DFT results

Q: What does DFT-PBE give for SiGe [P-6m2] (+2.4% biaxial strain in the (10-10) plane) (remark: without LO-TO splitting)?
A: The maximum zone-center phonon frequency (no LO-TO splitting) is 457 cm-1.
When Si0.5Ge0.5 (diamond-type random alloy, Fd-3m) is measured, the highest zone-centre phonon is 490 cm⁻¹ (film, 300 K, Raman scattering).

Task: estimate the DFT-PBEsol result for monoclinic AsGa2In2Sb3 [Cm] (+1.5% (001) biaxial strain).
Answer: volume per atom 30.4 Å³ per atom

Q: What does MACE-MPA-0 (machine-learned potential) give for GeNiTi half-Heusler?
A: The lowest q = 0 optical phonon frequency ν_opt (minus sign if imaginary) is 219.0 cm-1.

Task: estimate the DFT-PBEsol result for rhombohedral C5Hf2Mo2W [R-3m] (-3% (0001) biaxial strain).
Answer: ε_zz (z normal to the (0001) plane) 3.196 %

Q: What does DFT-PBEsol give for tetragonal NNb2Si [P4/mmm]?
A: The D(E) averaged from about 0.2 eV below to about 0.2 eV above E_F is 0.605 states/eV per atom, the average v_F is 5.531 10⁵ m/s, the G_H is 101.8 GPa, the E_VRH is 262.8 GPa, the stiffness matrix element C11 is 338.0 GPa and the stiffness matrix element C12 is 208.7 GPa.

Q: What does optB86b-vdW give for tetragonal O6RbRu2Sb [P4/mmm] (remark: doubtful: it includes the strain energy of another functional's geometry)?
A: The ΔE_f is -1.21 eV per atom.

Q: What does DFT (LDA) give for Ag [Fm-3m]?
A: The bulk modulus B_0 is 152 GPa.
In the lab, it shows a bulk modulus of 100 GPa (fcc).

Task: estimate the PET-OMat-S+D3(BJ) (machine-learned potential) result for rutile tin(IV) oxide [P42/mnm] ((001) biaxial strain, ε_∥ = +3.6%, ε_⊥ = 0).
Answer: total energy per atom referenced to zero strain 32.58 meV/atom and average in-plane normal stress (+ tensile, − compressive) 10.46 GPa

Q: What does DFT-PBE give for tetragonal Ba2O6PbZr [P4/mmm] (remark: doubtful)?
A: The hole eff. mass (directional harmonic avg.) is 1.203 m₀.

Q: What does rev-vdW-DF2 give for Rb2Ca2Cl5Br [Cmmm]?
A: The lowest q = 0 optical phonon frequency ν_opt (minus sign if imaginary) is -47.67 cm-1.

Q: What does PET-OMat-S (machine-learned potential) give for rhombohedral magnesium germanium nitride [R-3m]?
A: The stiffness matrix element C44 is 116.2 GPa, the isotropic Poisson ratio (VRH) is 0.203, the speed of sound (longitudinal, polycrystalline) is 8.383 km s⁻¹, the v_t (polycrystal) is 5.116 km s⁻¹ and the Debye characteristic temperature from elastic data is 788.6 K.

Q: What does DFT-PBE give for Sc3GaC [Pm-3m]?
A: The speed of sound (longitudinal, polycrystalline) is 7.341 km s⁻¹, the v_t (polycrystal) is 4.632 km s⁻¹ and the Debye characteristic temperature from elastic data is 578.8 K.

Q: What does DFT-PBE give for hexagonal AlAsGaN [P-6m2] (remark: doubtful)?
A: The D(E) averaged from about 0.2 eV below to about 0.2 eV above E_F is 0.143 states/eV per atom.

Task: estimate the DFT-PBE result for a two-dimensional structure of SSeZr (+2% in-plane biaxial strain) (remark: doubtful).
Answer: electron affinity χ 5.15 eV

Task: estimate the DFT-PBE result for hexagonal tin monocarbide [P63mc].
Answer: theoretical minimum direct band gap 1.065 eV

Task: estimate the SevenNet-l3i5 (machine-learned potential) result for orthorhombic AuNiSn8 [C222] (-1% (001) biaxial strain).
Answer: total energy per atom referenced to zero strain 0.870 meV/atom and average in-plane normal stress (+ tensile, − compressive) -0.585 GPa

Task: estimate the DFT-r2SCAN result for hexagonal Be2ClN2Y [P-6m2].
Answer: theoretical band gap 1.47 eV

Task: estimate the DFT (LDA) result for monoclinic Ge2O8SiSn [P2/m] (under +3.38% shear between [001] and [010]).
Answer: CBM effective mass 0.28 m₀

Task: estimate the r²SCAN+rVV10 result for PbAl2HfO6 [P4/mmm].
Answer: stiffness matrix element C13 129.8 GPa, stiffness matrix element C33 371.4 GPa, stiffness matrix element C44 150.6 GPa, isotropic Poisson ratio (VRH) 0.241, speed of sound (longitudinal, polycrystalline) 6.758 km s⁻¹ and v_t (polycrystal) 3.947 km s⁻¹

Q: What does r²SCAN+rVV10 give for CoI2 [P-3m1] (remark: doubtful)?
A: The volume per atom is 29.5 Å³ per atom.

Task: estimate the DFT-PBE result for a two-dimensional structure of CdO4Sn3.
Answer: theoretical minimum direct band gap 1.603 eV

Task: estimate the PET-OMat-S (machine-learned potential) result for orthorhombic sodium metagermanate [Cmc21].
Answer: volume per atom 14.4 Å³ per atom
In experiments on it, the volume is 13.78 Å³/atom (diffraction).

Task: estimate the PET-OMat-S+D3(BJ) (machine-learned potential) result for rhombohedral Mg6S7Zn [R-3m] (-1.5% (0001) biaxial strain).
Answer: total energy per atom referenced to zero strain 4.256 meV/atom and average in-plane normal stress (+ tensile, − compressive) -2.737 GPa

Q: What does optB86b-vdW give for a sheet of Bi2As2SeTe5 (on the lattice of Bi2Sb2SeTe5) (remark: doubtful)?
A: The ionization potential is 5.19 eV.

Task: estimate the RPBE result for In2O3 [P3121] (-0.5% biaxial strain in the (11-20) plane) (remark: doubtful).
Answer: hole eff. mass (directional harmonic avg.) 2.030 m₀

Q: What does DFT-PBEsol give for rhombohedral Cu2O6SiZr [R3]?
A: The ΔE_f is -1.95 eV per atom.

Q: What does PET-OMAD-S (machine-learned potential) give for lonsdaleite elemental silicon (+1% (10-10) biaxial strain)?
A: The total energy per atom referenced to zero strain is 2.254 meV/atom and the average in-plane normal stress (+ tensile, − compressive) is 1.783 GPa.

Task: estimate the DFT-PBEsol result for GeSiO4 [C2] (at 4 GPa) (remark: doubtful).
Answer: hole eff. mass (directional harmonic avg.) 3.155 m₀

Q: What does DFT-PBEsol give for orthorhombic NiPtSi2 [Pmn21] (+1.5% (010) biaxial strain)?
A: The maximum distance from Si to its first-shell neighbors is 2.759 Å and the ε_zz (z normal to the (010) plane) is -1.478 %.

Task: estimate the DFT-PBEsol result for trigonal magnesium tin nitride [P3m1] (in the unit cell of MgGeN2) (remark: without LO-TO splitting).
Answer: maximum zone-center phonon frequency (no LO-TO splitting) 765 cm-1

Task: estimate the DFT-PBEsol result for cubic strontium zirconium trioxide [Pm-3m].
Answer: isotropic Poisson ratio (VRH) 0.254, speed of sound (longitudinal, polycrystalline) 7.528 km s⁻¹, v_t (polycrystal) 4.321 km s⁻¹ and Debye characteristic temperature from elastic data 591.1 K
Measurements on SrZrO3 (Pnma) find a Poisson's ratio of 0.25.

Q: What does DFT-r2SCAN give for a two-dimensional structure of tin(II) oxide (+3% uniaxial strain along the shortest lattice vector, other dimensions fixed)?
A: The CBM effective mass is 0.96 m₀.